Computed values

Ta₅Ru [No. 65], sheared by +1.5% between the [010] and [100] axes
functional: HISS+SOC
computed band-gap energy: 0.00 eV

LaYH2I4 [C2/m]
functional: HSE06+D3(BJ)
computed band-gap energy: 3.61 eV

HfZrSe₂Te₂ [No. 164], -0.5% (0001) biaxial strain
functional: rev-vdW-DF2
computed band-gap energy: 0.00 eV

Mg₂SnSiN₄ [No. 82]
functional: AK13
computed band-gap energy: 3.19 eV

CuIrSnSe₄ [No. 74]
functional: TPSSh
computed band-gap energy: 0.85 eV

PbSnTeSe [No. 25], -1.5% axial strain along [100] at fixed cross-section
functional: r2SCAN meta-GGA
remark: doubtful: the gap is so narrow that the bands may be crossed or inverted
computed band-gap energy: 0.10 eV

MnRuGe [No. 194], fixed MnCoGe cell
functional: HSE06 hybrid DFT
computed band-gap energy: 0.00 eV

Cd₃ZnS₃Te [No. 38]
functional: HSE06 hybrid DFT
remark: doubtful: the gap is so narrow that the bands may be crossed or inverted
computed band-gap energy: 0.11 eV

Ba₃CaTe₂Se₂ [No. 6]
functional: DFT (PBEsol)
computed band-gap energy: 1.41 eV

Hf₂ZrCo [No. 36], -2.4% axial strain along [100] at fixed cross-section
functional: r2SCAN meta-GGA
computed band-gap energy: 0.00 eV

kesterite-type Cu₂HgSnSe₄
functional: vdW-DF2
computed band-gap energy: 0.00 eV
experiment: Cu2HgSnSe4 (tetragonal, I-42m): band gap 0.17 eV

Ta₅Au [No. 12]
functional: HSE06 hybrid DFT
computed band-gap energy: 0.00 eV

Hf₃S₄Te₂ [No. 164]
functional: rev-vdW-DF2
computed band-gap energy: 0.00 eV

Co₂NiPt₂ [No. 160]
functional: HSE12
computed band-gap energy: 0.00 eV

cubic cadmium selenide [No. 216], +0.8% (110) biaxial strain
functional: HSE06 hybrid DFT
computed band-gap energy: 1.43 eV
experiment: unstrained CdSe (zincblende, F-43m): band gap 1.7 eV (300 K)

Al4Te4BrClI2 [P1]
functional: HSE06+D3
computed band-gap energy: 2.70 eV

Li₂SnTe₃ [No. 44]
functional: SCAN0
computed band-gap energy: 1.96 eV

Hf₃Ti₂S₅Se₅ [No. 8], (010) biaxial strain, ε∥ = -3%, ε⊥ = 0
functional: rVV10
computed band-gap energy: 0.00 eV

Hf₂TiNi₄Ge₄ [No. 71]
functional: HISS
computed band-gap energy: 0.00 eV

MgIn2SiN4 [I-42m], +2.4% biaxial strain in the (001) plane, other dimensions held
functional: DFT-LDA
computed band-gap energy: 1.17 eV

NiPtSe₂ [No. 58]
functional: DFT (PBEsol)
computed band-gap energy: 0.00 eV

BiSb₃Te₆ [No. 15]
functional: HSE06 hybrid DFT
computed band-gap energy: 0.00 eV
experiment: BiSb3Te6 (alloy, R-3m): band gap 0.17 eV (FTIR absorption edge)

strontium hexafluorosilicate [No. 148]
functional: r2SCANh
computed band-gap energy: 9.05 eV

RhPdNi₂Ge₂ [No. 99], -0.75% [100] uniaxial strain
functional: vdW-DF-cx
computed band-gap energy: 0.00 eV